Calculated properties

| Compound | Symmetry | System | lab value | Functional | Remark | Result |
|---|---|---|---|---|---|---|
| CdZn<sub>5</sub>Se<sub>4</sub>Te<sub>2</sub> | P31m, no. 157 | - | - | SevenNet-l3i5 (machine-learned potential) | - | lowest optical phonon at the zone centre (negative if imaginary) 41.96 cm⁻¹ |
| BaCaAg4Ge2S8 | P222 | - | - | PET-OMAD-S (machine-learned potential) | - | lowest optical phonon at the zone centre (negative if imaginary) 34.07 cm⁻¹ |
| LaPdCuGa | R3m, no. 160 | - | - | PET-OMat-S (machine-learned potential) | - | lowest optical phonon at the zone centre (negative if imaginary) 60.27 cm⁻¹ |
| Nb<sub>4</sub>Ru<sub>5</sub>Al | P4/mmm, no. 123 | - | - | PET-OMat-S (machine-learned potential) | - | lowest optical phonon at the zone centre (negative if imaginary) -30.67 cm⁻¹ |
| In<sub>2</sub>B<sub>2</sub>PSb<sub>3</sub> | P-4m2, no. 115 | - | - | GGA-PBEsol | - | lowest optical phonon at the zone centre (negative if imaginary) 19.45 cm⁻¹ |
| Cd<sub>3</sub>BeS<sub>3</sub>Se | P4/mmm, no. 123 | - | - | PET-MAD-S 1.6 (machine-learned potential) | - | lowest optical phonon at the zone centre (negative if imaginary) -401.2 cm⁻¹ |
| ZrCu<sub>6</sub>Al | P4/mmm, no. 123 | - | - | GGA-PBEsol | - | lowest optical phonon at the zone centre (negative if imaginary) 83.29 cm⁻¹ |
| In2CoNiBi2 | R3m | - | - | MACE-MPA-0 (machine-learned potential) | - | lowest optical phonon at the zone centre (negative if imaginary) 63.14 cm⁻¹ |
| Pt2MoTeSe5 | Cm | - | - | r²SCAN | doubtful: it relaxed to a cell whose proportions differ from the given one's by over 8% | lowest optical phonon at the zone centre (negative if imaginary) 75.39 cm⁻¹ |
| Rb<sub>2</sub>Cu<sub>2</sub>STe | Amm2, no. 38 | - | - | PET-MAD-S 1.6 (machine-learned potential) | - | lowest optical phonon at the zone centre (negative if imaginary) 20.90 cm⁻¹ |
| LiHfRhPb | F-43m, no. 216 | - | - | PET-OMat-S (machine-learned potential) | - | lowest optical phonon at the zone centre (negative if imaginary) 124.5 cm⁻¹ |
| Hf<sub>2</sub>SnO | Cc, no. 9 | - | - | GGA-PBEsol | doubtful: it relaxed to a cell whose proportions differ from the given one's by over 8% | lowest optical phonon at the zone centre (negative if imaginary) 64.62 cm⁻¹ |
| C<sub>4</sub>H<sub>8</sub>N<sub>10</sub>O<sub>8</sub> | P-1, no. 2 | 2 GPa | - | r²SCAN+D3(BJ) | - | lowest optical phonon at the zone centre (negative if imaginary) 65.31 cm⁻¹ |
| W<sub>4</sub>Ni | I4/m, no. 87 | - | - | SevenNet-l3i5 (machine-learned potential) | - | lowest optical phonon at the zone centre (negative if imaginary) 105.5 cm⁻¹ |
| In<sub>3</sub>GaTe<sub>3</sub>Se | Cm, no. 8 | - | - | PET-OMAD-S (machine-learned potential) | - | lowest optical phonon at the zone centre (negative if imaginary) 53.34 cm⁻¹ |
| Ca<sub>2</sub>MnZnO<sub>2</sub>SeS | P3m1, no. 156 | - | - | MACE-MPA-0 (machine-learned potential) | - | lowest optical phonon at the zone centre (negative if imaginary) 37.28 cm⁻¹ |
| hexagonal lithium iodate | - | +2% strain applied along the [0001] axis | unstrained LiIO3 (P63): electronic permittivity 3.61 (in the basal plane, measured optical dielectric tensor), refractive index 1.86 (single crystal); unstrained LiIO3 (α, P63): size of the birefringence 0.1406 (single crystal, at 1060 nm) | GGA-PBEsol | - | lowest optical phonon at the zone centre (negative if imaginary) 105.5 cm⁻¹; mean electronic relative permittivity 3.995; long-wavelength refractive index (mean over directions) 1.999; birefringence (extraordinary less ordinary index) -0.126 |
| MnIr2Al3 | P4/mmm | - | - | MACE-MPA-0 (machine-learned potential) | - | lowest optical phonon at the zone centre (negative if imaginary) 82.10 cm⁻¹ |
| HfTiCoSi<sub>2</sub> | I-4m2, no. 119 | - | - | GGA-PBEsol | - | lowest optical phonon at the zone centre (negative if imaginary) -66.82 cm⁻¹ |
| AgRhSe<sub>2</sub> | R-3m, no. 166 | - | - | MACE-MPA-0 (machine-learned potential) | - | lowest optical phonon at the zone centre (negative if imaginary) 37.55 cm⁻¹ |
| Cu2NiSn | P4/mmm | - | - | HSE | - | lowest optical phonon at the zone centre (negative if imaginary) 116.8 cm⁻¹ |
| Mn3NbZn8 | P3m1 | - | - | PET-OMat-S (machine-learned potential) | - | lowest optical phonon at the zone centre (negative if imaginary) 20.01 cm⁻¹ |
| WZ aluminium arsenide | - | +2% strain applied along the [0001] axis | unstrained AlAs (F-43m): refractive index 3.11 (at 633 nm); unstrained AlAs (sphalerite, F-43m): electronic permittivity 8.16 (extrapolated to high frequency) | GGA-PBEsol | - | lowest optical phonon at the zone centre (negative if imaginary) 69.91 cm⁻¹; mean electronic relative permittivity 9.627; long-wavelength refractive index (mean over directions) 3.103 |
| CoPtNi<sub>6</sub> | P-6m2, no. 187 | - | - | GGA-PBEsol | - | lowest optical phonon at the zone centre (negative if imaginary) 114.9 cm⁻¹ |